| Formula | Space group | System | Method | Remark | Top optical phonon [cm-1] | experiment |
|---|---|---|---|---|---|---|
| AlV₃O₆ | R3 | - | SevenNet-0 (machine-learned potential) | without LO-TO splitting | 604 | - |
| nickel diarsenide (NiAs₂) | Fm3̄m | - | PBE | without LO-TO splitting | 167 | - |
| ZrTa₇Si₈ | Pmmm | - | MACE-MPA-0 (machine-learned potential) | without LO-TO splitting | 385 | - |
| cubic gallium(III) antimonide | - | - | MACE-MPA-0 (machine-learned potential) | without LO-TO splitting | 199 | highest zone-centre phonon 225.6 cm⁻¹ (zinc blende, Raman scattering) |
| zincblende gallium(III) arsenide | - | - | LDA | without LO-TO splitting | 274 | highest zone-centre phonon 269.1 cm⁻¹ (polycrystal, 295 K, micro-Raman) |
| Al₂NP | R3m | +2.4% (0001) biaxial strain, out-of-plane dimension fixed | vdW-DF-cx | without LO-TO splitting | 617 | - |
| ordered Si₀.₅Sn₀.₅ | R3̄m | - | PBE | without LO-TO splitting | 435 | - |
| FeSi-type ruthenium monosilicide | P2₁3 | - | PET-OMAD-S (machine-learned potential) | without LO-TO splitting | 434 | - |
| ordered W₀.₅Mo₀.₅S₂ | - | 2D sheet | MACE-MPA-0+D3(BJ) (machine-learned potential) | without LO-TO splitting | 452 | - |
| Ba₂SbI | P4/mmm | +2.4% biaxial strain parallel to (001) | PET-OMAD-S (machine-learned potential) | without LO-TO splitting | 114 | - |
| Rb2NiTe2 | Immm | +1.5% shear strain between [100] and [010] | PBE | without LO-TO splitting | 229 | - |
| CdZn₂Te₃ | C222₁ | - | PET-OMAD-S+D3(BJ) (machine-learned potential) | without LO-TO splitting | 202 | - |
| InAlSn4As2 | P-6m2 | - | SevenNet-0 (machine-learned potential) | without LO-TO splitting | 172 | - |
| ordered Sc₀.₅Al₀.₅N | R3̄m | uniaxially strained by +3% along [112̄0] | PBEsol | without LO-TO splitting | 671 | - |
| cubic cadmium(II) sulfide | F4̄3m | uniaxially strained by -1% along [111] | PBE | without LO-TO splitting | 220 | CdS (F-43m): highest zone-centre phonon 246 cm⁻¹ (film, 4.1 nm, 100 K, in situ resonant Raman) |
| SnCO₄ | I4̄ | - | PBE | without LO-TO splitting | 946 | - |
| TaNb2P3 | Imm2 | - | PET-OMat-S (machine-learned potential) | without LO-TO splitting | 386 | - |
| Sn₂N | I4₁/amd | - | PBE+D3(BJ) | without LO-TO splitting | 372 | - |
| PtCu₂ | P3̄m1 | +1.5% biaxial strain parallel to (0001) | PET-MAD-S 1.6 (machine-learned potential) | without LO-TO splitting | 245 | - |
| ordered Ga₀.₅Al₀.₅P | R3m | at the lattice parameters of GaAlAs₂ | PBE+D3(BJ) | without LO-TO splitting | 380 | - |
| ordered Sn₀.₅Ge₀.₅O | P4/nmm | +3% biaxial strain parallel to (001) | r2SCAN+rVV10 | without LO-TO splitting | 526 | - |
| Al₃NPAs | P3m1 | - | PBE | without LO-TO splitting | 653 | - |
| Ba₂TiTaO₆ | P4/mmm | +1.12% [100]/[001] shear strain | SevenNet-0 (machine-learned potential) | without LO-TO splitting | 473 | - |
| B2 W₀.₅Mo₀.₅ | - | uniaxially strained by -3% along [111] | PBEsol | without LO-TO splitting | 211 | - |
| HfSiC₂ | P6₃mc | - | PET-OMat-S+D3(BJ) (machine-learned potential) | without LO-TO splitting | 844 | - |
| cubic RbCdF3 | Pm-3m | - | BLYP | without LO-TO splitting | 352 | - |
| HfSeS | P3̄m1 | -1.5% biaxial strain parallel to (0001) | r2SCAN+rVV10 | without LO-TO splitting | 333 | - |
| Hg₃Se₂Te | P3̄m1 | - | PET-OMat-S (machine-learned potential) | without LO-TO splitting | 103 | - |
| ordered Ge₀.₅Si₀.₅O₂ | Cmmm | under uniaxial strain of +1.6% in the [100] direction, other dimensions fixed | PBEsol | without LO-TO splitting | 855 | - |
| ordered AlP₀.₅As₀.₅ | P3m1 | under uniaxial strain of -2.4% in the [0001] direction, other dimensions fixed | PBEsol | without LO-TO splitting | 430 | - |
| Mo₃FeN₄ | P2/m | - | MACE-MPA-0 (machine-learned potential) | without LO-TO splitting | 632 | - |
| dolomite-type MgB₂SnO₆ | - | - | r2SCAN | without LO-TO splitting | 1247 | - |